DFT results

Mg2HgSeTe2 (I-4m2), on the lattice of Cd2HgSeTe2; DFT-PBEsol; elastic constant C33 42.76 GPa; elastic constant C44 19.26 GPa; Poisson's ratio (Hill average) 0.326; longitudinal speed of sound in a polycrystal 3.289 km/s; transverse speed of sound in a polycrystal 1.672 km/s; elastic Debye temperature 175.1 K
Sc3GaAs4 (P3m1), on the lattice of In3GaAs4; DFT-PBEsol; elastic constant C33 67.91 GPa; elastic constant C44 7.26 GPa; Poisson's ratio (Hill average) 0.424; longitudinal speed of sound in a polycrystal 4.178 km/s; transverse speed of sound in a polycrystal 1.521 km/s; elastic Debye temperature 171.8 K
ZrSF2 (P4/mmm); AM05; elastic constant C33 311.3 GPa; elastic constant C44 20.66 GPa; Poisson's ratio (Hill average) 0.303; longitudinal speed of sound in a polycrystal 6.711 km/s; transverse speed of sound in a polycrystal 3.565 km/s; elastic Debye temperature 428.2 K
Sr3BPO3 (P63/mmc); DFT-PBEsol; elastic constant C33 80.88 GPa; elastic constant C44 32.42 GPa; Poisson's ratio (Hill average) 0.226; longitudinal speed of sound in a polycrystal 5.377 km/s; transverse speed of sound in a polycrystal 3.198 km/s; elastic Debye temperature 397.6 K
CoPt2Ni3Si6 (P4mm); DFT-PBEsol; elastic constant C33 419.6 GPa; elastic constant C44 119.0 GPa; Poisson's ratio (Hill average) 0.338
4H-carborundum, started as P63mc; PBE+D3; elastic constant C33 542.3 GPa; elastic constant C44 160.6 GPa; Poisson's ratio (Hill average) 0.164; Vickers hardness (empirical estimate) 28.56 GPa; longitudinal speed of sound in a polycrystal 12.12 km/s; transverse speed of sound in a polycrystal 7.685 km/s [measured: C33 = 553 GPa (4H, 300 K), C44 = 169 GPa (hexagonal (4H, 6H), single crystal, one value given for both 4H and 6H), Poisson's ratio = 0.21 (4-layer polytype, 298 K, 4H or 6H polytype), Knoop hardness = 24.47 GPa (4-layer polytype, ceramic, 300 g load, mixed 4H/6H, powder with 0.22 wt% O), longitudinal speed of sound = 13.5 km/s (4H); SiC (phase not stated): transverse speed of sound = 7600 m/s (ceramic, 1.8% porosity)]
1T-stannic selenide (P-3m1); optB88-vdW; elastic constant C33 33.80 GPa; elastic constant C44 9.95 GPa; Poisson's ratio (Hill average) 0.276
ZrSSe (P3m1); optB88-vdW; elastic constant C33 40.11 GPa; elastic constant C44 10.42 GPa
ordered MgS0.5Se0.5 (P-4m2); DFT-PBEsol; elastic constant C33 63.75 GPa; elastic constant C44 24.34 GPa; Poisson's ratio (Hill average) 0.359; longitudinal speed of sound in a polycrystal 5.231 km/s; transverse speed of sound in a polycrystal 2.450 km/s; elastic Debye temperature 283.5 K
YIn2N3 (P-3m1), on the lattice of YSc2N3; DFT-PBE; elastic constant C33 374.0 GPa; elastic constant C44 95.28 GPa; Poisson's ratio (Hill average) 0.285; longitudinal speed of sound in a polycrystal 6.820 km/s; transverse speed of sound in a polycrystal 3.738 km/s; elastic Debye temperature 533.5 K
R8 elemental tin; DFT-PBEsol; elastic constant C33 52.69 GPa; elastic constant C44 20.18 GPa; Poisson's ratio (Hill average) 0.276; Vickers hardness (empirical estimate) 2.869 GPa; longitudinal speed of sound in a polycrystal 3.067 km/s; transverse speed of sound in a polycrystal 1.706 km/s [measured: Sn (I41/amd): Poisson's ratio = 0.33 (293 K, annealed), longitudinal speed of sound = 3320 m/s (298 K, rolled), transverse speed of sound = 1.7 km/s; Sn (bct, I41/amd): Vickers hardness = 5 kgf/mm² (annealed)]
AlBNP (P-6m2); DFT (LDA); elastic constant C33 33.16 GPa; elastic constant C44 10.20 GPa
ScIn3O6 (P-3m1); DFT-PBE; elastic constant C33 198.9 GPa; elastic constant C44 57.80 GPa; Poisson's ratio (Hill average) 0.347; longitudinal speed of sound in a polycrystal 6.002 km/s; transverse speed of sound in a polycrystal 2.907 km/s; elastic Debye temperature 407.0 K
KO3Cl phase II (R3m); DFT-PBEsol; elastic constant C33 13.66 GPa; elastic constant C44 12.08 GPa; Poisson's ratio (Hill average) 0.234; longitudinal speed of sound in a polycrystal 3.426 km/s; transverse speed of sound in a polycrystal 2.020 km/s; elastic Debye temperature 261.7 K
InGaN2 (P3m1); DFT-PBEsol; elastic constant C33 309.4 GPa; elastic constant C44 59.81 GPa
InAlB2N4 (P3m1); DFT-PBEsol; elastic constant C33 610.6 GPa; elastic constant C44 83.62 GPa; Poisson's ratio (Hill average) 0.344; longitudinal speed of sound in a polycrystal 8.001 km/s; transverse speed of sound in a polycrystal 3.900 km/s; elastic Debye temperature 621.8 K
wurtzite gallium monophosphide; DFT-PBE; elastic constant C33 174.4 GPa; elastic constant C44 41.74 GPa
Ba4As2O (I4/mmm), on the lattice of Ba4Sb2O; DFT-PBEsol; elastic constant C33 45.64 GPa; elastic constant C44 14.23 GPa
CdS (cadmium monosulfide) (P63mc), on the lattice of CdSe; DFT-PBEsol; elastic constant C33 64.71 GPa; elastic constant C44 17.20 GPa; Poisson's ratio (Hill average) 0.247; longitudinal speed of sound in a polycrystal 3.685 km/s; transverse speed of sound in a polycrystal 2.136 km/s; elastic Debye temperature 231.8 K [measured: unstrained CdS (P63mc): C33 = 93.8 GPa, Debye temperature = 210 K (300 K); unstrained CdS (hexagonal, P63mc): C44 = 14.9 GPa (single crystal, constant electric field), Poisson's ratio = 0.38 (polycrystal, 293 K); unstrained CdS (hexagonal, class 6mm, P63mc): transverse speed of sound = 1800 m/s, or 1.8 km/s (piezoelectrically stiffened shear mode v4D); unstrained CdS (hexagonal, point group 6mm, P63mc): longitudinal speed of sound = 4500 m/s (single crystal, extensional mode)]
ilmenite-type magnesium titanium trioxide; DFT-r2SCAN; elastic constant C33 283.1 GPa; elastic constant C44 85.72 GPa; Poisson's ratio (Hill average) 0.274; longitudinal speed of sound in a polycrystal 8.854 km/s; transverse speed of sound in a polycrystal 4.940 km/s; elastic Debye temperature 754.3 K [measured: longitudinal speed of sound = 8.38 km/s (ilmenite structure, polycrystal), transverse speed of sound = 4.49 km/s (ilmenite structure, polycrystal), Debye temperature = 687 K (from elastic constants, from the density and sound velocities measured by Liebermann)]
PbSi3C2Ge2 (P3m1); revPBE+D3(BJ); elastic constant C33 245.0 GPa; elastic constant C44 47.39 GPa; Poisson's ratio (Hill average) 0.250; longitudinal speed of sound in a polycrystal 5.176 km/s; transverse speed of sound in a polycrystal 2.989 km/s; elastic Debye temperature 382.3 K
Cd3ZnS3Se (P3m1); DFT-PBE; elastic constant C33 94.98 GPa; elastic constant C44 16.05 GPa; Poisson's ratio (Hill average) 0.345; longitudinal speed of sound in a polycrystal 4.104 km/s; transverse speed of sound in a polycrystal 1.998 km/s; elastic Debye temperature 227.1 K
InGaO3 (R-3); DFT-PBE; elastic constant C33 255.9 GPa; elastic constant C44 60.74 GPa; Poisson's ratio (Hill average) 0.324; longitudinal speed of sound in a polycrystal 6.280 km/s; transverse speed of sound in a polycrystal 3.208 km/s; elastic Debye temperature 472.9 K
W3MoTe8 (P-6m2); rVV10; elastic constant C33 50.86 GPa; elastic constant C44 17.00 GPa